DFT results

compound, symmetry, case, method, remark, highest zone-center phonon [cm-1], measured
ordered Ga0.5Al0.5P, P-4m2, -, GGA-PBEsol, without LO-TO splitting, 434, -
NiMo2, P-3m1, -, GGA-PBEsol, without LO-TO splitting, 236, -
ordered In0.5Al0.5Hf0.5Zr1.5N, P3m1, -, SevenNet-0 (machine-learned potential), without LO-TO splitting, 420, -
Cs3TaO8, I-42m, -, GGA-PBEsol, without LO-TO splitting, 901, "highest zone-centre phonon 830 cm⁻¹ (powder, room-temperature Raman)"
wurtzite SiGe, P63mc, +3.6% biaxial strain in the (0001) plane, r2SCAN meta-GGA, without LO-TO splitting, 402, "Si0.5Ge0.5 (diamond-type random alloy, Fd-3m): highest zone-centre phonon 490 cm⁻¹ (film, 300 K, Raman scattering)"
ZrTa3Si4, Pmm2, -, PET-OMat-S (machine-learned potential), without LO-TO splitting, 393, -
Ti5C2N3, C2/m, -, PET-OMat-S (machine-learned potential), without LO-TO splitting, 652, -
calcite CaCO3, -, -, GGA-PBE, without LO-TO splitting, 1400, "CaCO3 (calcite, R-3c): highest zone-centre phonon 1440 cm⁻¹ (powder, film, micro-Raman)"